crystal	symmetry	system	theory	remark	result	experiment
wurtzite silver(I) bromide(11-20) surface	-	t_film = 13.1 Å	DFT (LDA)	-	IP 6.33 eV	AgBr (Fm-3m): ionisation energy 6 eV (photoemission threshold)
TiNbN2	P-6m2	-	DFT-PBEsol	-	bulk modulus 304 GPa	-
Mn3Sn	-	(0001)-oriented film, approximately 8 Å thick, with Ti on the outermost Mn sites	DFT-PBEsol	-	density of electronic states g(E) within roughly 0.2 eV on either side of the Fermi level 0.944 states/eV per atom; DOS spin polarization near EF -4.75 %; maximum atom-resolved spin moment 1.774 μ_B	-
Al3BP4	P-43m	-	SevenNet-l3i5 (machine-learned potential)	-	average volume per atom 17.7 Å3/atom	-
SnGe(11-20) surface	P63/mmc	t_film = 9.7 Å	DFT-PBE	-	density of electronic states g(E) within roughly 0.2 eV on either side of the Fermi level 0.518 states/eV per atom	-
GeSiO4(001) surface	P21	t_film = 14.1 Å	PBE0@PBE	-	calculated electronic band gap 5.62 eV	-
α-hafnium	-	substitutional tantalum dopant, 1 of 36 replaced	DFT-PBEsol	-	energy of substitution 0.61 eV	-
orthorhombic ZnGeN2	Pna21	-	DFT (LDA)	-	formation enthalpy -0.49 eV per atom	-
In4Sb3As	P3m1	-	DFT-PBEsol	-	a-axis length 4.526 angstrom; c-axis length 14.88 angstrom	-
β-lutetium pyrosilicate(110) surface	-	t_film = 15.8 Å	DFT-PBEsol	-	mean nearest-neighbour distance 1.730 angstrom; geometric slab thickness excluding atomic radii 14.81 angstrom; shortest nearest-neighbor distance 1.618 angstrom	-
Ag5PS4Cl2	Amm2	As substituting for S (4-fold site), 1 in 12	DFT-PBEsol	-	a-axis length 7.389 angstrom; b 11.00 angstrom; c-axis length 6.104 angstrom; mean dopant–nearest-neighbour distance 2.254 angstrom; ΔV/V (per-atom volumes) 0.735 %	-
nickel monosilicide(001) surface	Pmmn	t_film = 18.7 Å	rVV10	doubtful: it includes the strain energy of another functional's geometry	E_surf 1.82 J m-2	-
gallium(III) oxide(11-20) surface	R-3	t_film = 10.2 Å	HSE06@PBE	-	calculated electronic band gap 3.65 eV	bulk Ga2O3 (monoclinic, C2/m): band gap 4.9 eV
CuAl2-type Zr2Ni	-	platinum at the nickel position, 12.5% Pt substitution	DFT-PBE	-	a-axis length 6.539 angstrom; c-axis length 5.264 angstrom; average of the 10 shortest interatomic distances from the doping site 2.797 angstrom; ΔV/V (per-atom volumes) 1.453 %	-
L11 NiCu(10-10) surface	-	t_film = 3.6 Å	DFT-PBE	-	E_surf 1.90 J m-2	-
Cs3BiSbBr9	P3m1	neutral bromine vacancy defect (next to 1 Sb), 28-atom simulation cell	DFT (LDA)	-	M_tot per cell 1 μ_B; maximum atom-resolved spin moment 0.302 μ_B	-
nickel monoaluminide	R-3m	-	EAM (force field)	-	average volume per atom 13.3 Å3/atom	NiAl (Pm-3m): volume 11.96 Å³/atom (diffraction)
Sb2TeSe	P3m1	neutral oxygen interstitial, 36-atom simulation cell	PBE+D3(BJ)	-	calculated energy gap between occupied and unoccupied states 0.114 eV	-
palladium diarsenide(001) surface	Pa-3	t_film = 11.9 Å	DFT-r2SCAN	doubtful: it includes the strain energy of another functional's geometry	E_surf 0.95 J m-2	-
osmium(0001) surface	P63/mmc	t_film = 13.0 Å	DFT-r2SCAN	-	vacuum work function 5.38 eV	work function 5.6 eV (single crystal, (0001) face, clean surface, photoemission)
CoNiSi4	R-3m	-	DFT-PBE	doubtful: it includes the strain energy of another functional's geometry	formation enthalpy -0.38 eV per atom	-
La3Si3Sb	P-6m2	neutral silicon-on-antimony antisite, supercell size: 28 atoms, reference: pure elements	DFT-PBE	doubtful: it includes the strain energy of another functional's geometry	energy of formation -0.51 eV	-
GaAl5P3As3	P3m1	-	DFT-r2SCAN	-	a-axis length 3.943 angstrom; c-axis length 19.30 angstrom	-
graphite (C)	P63/mmc	sheet, 1 layer	r2SCAN+rVV10	-	cleaving energy 0.37 J m-2	-